Calculated properties

Calculations on Ca2Pd3Bi (R-3m) with r²SCAN yield an interband contribution to ε_2 at 3 eV of 6.4 and an interband contribution to ε_2 at 5 eV of 6.4. Calculations on La2NiAu3Sn4 (P-4m2) with r²SCAN yield a lanthanum 5d density of states at the Fermi energy per eV per lanthanum atom of 0.75, a lanthanum 4f density of states at the Fermi energy per eV per lanthanum atom of 0.12, a nickel 3d density of states at the Fermi energy per eV per nickel atom of 0.74, a gold 5d density of states at the Fermi energy per eV per gold atom of 0.10, a tin 5s density of states at the Fermi energy per eV per tin atom of 0.065 and a tin 5p density of states at the Fermi energy per eV per tin atom of 0.37. Calculations on CsYCdF6 (Imma) with r2SCAN shifted to the HSE06 gap yield an E_onset (direct absorption, α = 1/μm) of 7.59 eV, a calculated absorption onset energy minus bandgap of 1.22 eV, an E_onset (direct absorption, α = 10/μm) of 8.07 eV, a direct-transition absorption coefficient α(589 nm) of 0.00 per μm and an ideal solar cell efficiency η (thickness L = 0.5 μm, direct absorption) of 0.0 %. With r²SCAN, we obtain for CaNiAl2 (Cmcm) an unscreened free-carrier plasma energy ħω_p of 4.66 eV, a smallest eigenvalue of the unscreened plasma frequency tensor of 3.76 eV, a lowest plasmon frequency of 13.70 eV, a plasmonic quality factor −ε_1/ε_2 at 633 nm of 0.14, an absorptance averaged over the solar spectrum in the opaque limit of 41 % and a T_lum (film thickness 10 nm) of 35 %. With r2SCAN+rVV10, we obtain for Rb3Ce3HfS8 (R-3m) an electron mass m* in the basal (ab) plane of 0.65 mₑ and an electron m* (∥ c) of 1.7 mₑ. With r2SCAN+rVV10, we obtain for Ra2SrN2 (P-3m1) a closest Ra–N contact distance of 2.64 Å and a closest Sr–N contact distance of 2.81 Å. Calculations on Ti5VGa2 (P-4m2) with r²SCAN yield a shear modulus of 65.2 GPa, an E-modulus of 166 GPa, a Poisson ratio of 0.27, a volumetric mass density of 5.61 g/cm^3, a K of 120 GPa and a universal anisotropy factor A_U of 0.05. With r²SCAN, we obtain for FeSbS (P21/c) a V/N of 16.4 Å^3/atom. Experimentally, it has a volume of 16.63 Å³/atom (diffraction).